Task: estimate the PBE result for a neutral vacancy on the O sublattice (next to 1 Hf and 2 Sn) in HfO4Sn (Cmmm) (24-atom cell).
Answer: computed largest energy gap near the Fermi level 0.894 eV and computed energy gap between occupied and unoccupied states 0.894 eV

Measurements on SZn (sphalerite, F-43m) find a band gap of 3.7 eV (0 K).
Q: What does PBEsol give for SZn (Cm)?
A: The computed largest energy gap near the Fermi level is 2.113 eV and the computed energy gap between occupied and unoccupied states is 2.113 eV.

Q: What does PBEsol give for SiGe5N8 (I-4)?
A: The computed largest energy gap near the Fermi level is 1.986 eV and the computed energy gap between occupied and unoccupied states is 1.986 eV.

As measured, undoped O3SrTi (cubic perovskite, Pm-3m) has a band gap of 3.2 eV.
Q: What does r²SCAN give for neutral Li at an interstitial site in O3SrTi (P4mm) (40-atom cell)?
A: The computed largest energy gap near the Fermi level is 2.382 eV and the computed energy gap between occupied and unoccupied states is 0.000 eV.

Q: What does HSEsol give for a neutral vacancy on the Sc sublattice in InN3ScY (I4mm) (30-atom cell) (remark: doubtful: the moment doesn't fit the electron count, so bands are partly filled on this k-mesh)?
A: The computed largest energy gap near the Fermi level is 1.716 eV, the computed energy gap between occupied and unoccupied states is 0.000 eV, the total spin moment ms of the cell is 2.5 μ_B and the highest spin magnetic moment among all atomic sites is 0.541 μ_B.

Experiment gives ISSb (Pnma) an optical gap of 1.95 eV (paraelectric, 300 K, optical absorption edge).
Q: What does PBEsol+D3 give for paraelectric ISSb?
A: The computed largest energy gap near the Fermi level is 1.531 eV and the computed energy gap between occupied and unoccupied states is 1.531 eV.

Q: What does HSE06@PBE give for Cd4SSeTe2 (Pm)?
A: The computed largest energy gap near the Fermi level is 0.838 eV and the computed energy gap between occupied and unoccupied states is 0.838 eV.

Measurements on Cd0.5Zn0.5Se (alloy, F-43m) find a band gap of 2.1 eV (experimental value quoted from Adachi's 2009 compilation).
Q: What does HSE06 give for ordered Cd0.5Zn0.5Se (P3m1)?
A: The computed largest energy gap near the Fermi level is 1.814 eV and the computed energy gap between occupied and unoccupied states is 1.814 eV.

Q: What does optB88-vdW give for Ba4O12SnZr3 (P4/mmm)?
A: The computed largest energy gap near the Fermi level is 2.830 eV and the computed energy gap between occupied and unoccupied states is 2.830 eV.

Q: What does PBE give for a neutral vacancy on the Sn sublattice (next to 6 Te) in GeSeSn2Te2 (P3m1) (24-atom cell)?
A: The computed largest energy gap near the Fermi level is 0.518 eV and the computed energy gap between occupied and unoccupied states is 0.000 eV.

Task: estimate the LDA result for Li16N8Nb2O (R-3).
Answer: computed largest energy gap near the Fermi level 3.417 eV and computed energy gap between occupied and unoccupied states 3.417 eV

Q: What does optB88-vdW give for Ge-site Sn in GeSi5 (P-1) (1 in 4)?
A: The computed largest energy gap near the Fermi level is 0.711 eV and the computed energy gap between occupied and unoccupied states is 0.711 eV.

Q: What does PBEsol give for a neutral vacancy on the Sn sublattice in K4SnTe4 (P-43m) (36-atom cell)?
A: The computed largest energy gap near the Fermi level is 0.846 eV and the computed energy gap between occupied and unoccupied states is 0.000 eV.

Experiment gives unstrained CrO3 (Ama2) an optical gap of 2.0 eV (crystalline).
Q: What does LDA+U give for CrO3 (Ama2) (under -1.2% of biaxial strain in the (001) plane)?
A: The computed largest energy gap near the Fermi level is 1.932 eV and the computed energy gap between occupied and unoccupied states is 1.932 eV.

Task: estimate the optB88-vdW result for a neutral O vacancy (site 3 of 3) in HfTi3O8 (Cmmm) (24-atom cell).
Answer: computed largest energy gap near the Fermi level 2.515 eV and computed energy gap between occupied and unoccupied states 0.000 eV

In the lab, undoped O2Si (amorphous, fused silica) shows a band gap of 9.0 eV (298 K).
Q: What does rSCAN give for Si-site Ga in beta-cristobalite O2Si (I-42d) (under +1% of biaxial strain in the (001) plane, 1 in 8)?
A: The computed largest energy gap near the Fermi level is 5.827 eV and the computed energy gap between occupied and unoccupied states is 0.000 eV.

Q: What does HSE03 give for Si-site Sb in Ge2N4Si (P2_1/m) (1 in 4)?
A: The computed largest energy gap near the Fermi level is 2.162 eV and the computed energy gap between occupied and unoccupied states is 0.000 eV.

Task: estimate the r²SCAN result for W-site Nb in O5TiW (Cc) (1 in 4).
Answer: computed largest energy gap near the Fermi level 2.201 eV and computed energy gap between occupied and unoccupied states 0.045 eV

In experiments on Ga1.5Al0.5O3 (alloy, monoclinic beta, C2/m), the band gap is 5.15 eV (film, XPS energy loss onset).
Task: estimate the HSE06@PBE result for a neutral vacancy on the O sublattice (site 5 of 6) in ordered Ga1.5Al0.5O3 (Cm) (30-atom cell).
Answer: computed largest energy gap near the Fermi level 3.389 eV and computed energy gap between occupied and unoccupied states 3.389 eV

Q: What does HSE06@PBE give for O-site N (next to 2 Ge and 1 Hf) in Ge2HfO8Si (Cmmm) (6.25% N)?
A: The computed largest energy gap near the Fermi level is 1.787 eV, the computed energy gap between occupied and unoccupied states is 1.623 eV, the total spin moment ms of the cell is 1 μ_B and the highest spin magnetic moment among all atomic sites is 0.261 μ_B.

Q: What does WC give for Hg-site Sb in AgCuHgI4 (P222) (1 in 4)?
A: The computed largest energy gap near the Fermi level is 0.708 eV and the computed energy gap between occupied and unoccupied states is 0.000 eV.

Task: estimate the HSE06 result for Ga5In2P7 (Imm2).
Answer: computed largest energy gap near the Fermi level 2.027 eV and computed energy gap between occupied and unoccupied states 2.027 eV

Q: What does HSEsol give for F substituting for O (1-fold site) in PbTi2SnO6 (P4mm) (8.33% F)?
A: The computed largest energy gap near the Fermi level is 1.191 eV, the computed energy gap between occupied and unoccupied states is 0.623 eV, the total spin moment ms of the cell is 0.999 μ_B and the highest spin magnetic moment among all atomic sites is 0.833 μ_B.

In the lab, undoped CdS (P63mc) shows a band gap of 2.4 eV (bulk).
Q: What does HSE06 give for As substituting for S in wurtzite CdS (P63mc) (under -0.8% of biaxial strain in the (0001) plane, 5.56% As)?
A: The computed largest energy gap near the Fermi level is 0.987 eV, the computed energy gap between occupied and unoccupied states is 0.552 eV, the total spin moment ms of the cell is 1 μ_B and the highest spin magnetic moment among all atomic sites is 0.280 μ_B.

Measurements on undoped MgN2Si (Pna21) find a band gap of 5.6 eV (X-ray emission and absorption).
Q: What does PBE0 give for neutral interstitial N in chalcopyrite MgN2Si (32-atom cell)?
A: The computed largest energy gap near the Fermi level is 3.118 eV, the computed energy gap between occupied and unoccupied states is 3.118 eV, the total spin moment ms of the cell is 1 μ_B and the highest spin magnetic moment among all atomic sites is 0.464 μ_B.

Task: estimate the PBEsol result for Mg2Zn4S3Te3 (P3m1).
Answer: computed largest energy gap near the Fermi level 0.623 eV and computed energy gap between occupied and unoccupied states 0.623 eV

Q: What does HSE06 give for a neutral S-on-Te antisite defect in a sheet of HfS3TeZr (36-atom cell)?
A: The computed largest energy gap near the Fermi level is 0.856 eV and the computed energy gap between occupied and unoccupied states is 0.856 eV.

Q: What does HSE06 give for BClCu4N2 (P4/mmm)?
A: The computed largest energy gap near the Fermi level is 0.420 eV and the computed energy gap between occupied and unoccupied states is 0.420 eV.

Task: estimate the HSE06@PBE result for Li2TaNbO6 (R3).
Answer: computed largest energy gap near the Fermi level 5.503 eV and computed energy gap between occupied and unoccupied states 5.503 eV

In the lab, CSi (P63mc) shows a band gap of 2.86 eV (6H, 300 K).
Task: estimate the LDA result for 6H-CSi.
Answer: computed largest energy gap near the Fermi level 2.058 eV and computed energy gap between occupied and unoccupied states 2.058 eV

Q: What does mBJ give for Au substituting for Be in BeTeO4 (I-4) (1 in 5) (remark: doubtful)?
A: The computed largest energy gap near the Fermi level is 1.667 eV.

Q: What does HSE06@PBE give for Ga-site In (site 1 of 3) in Ga3N4Y (P3m1) (1 in 12)?
A: The computed largest energy gap near the Fermi level is 2.560 eV and the computed energy gap between occupied and unoccupied states is 2.560 eV.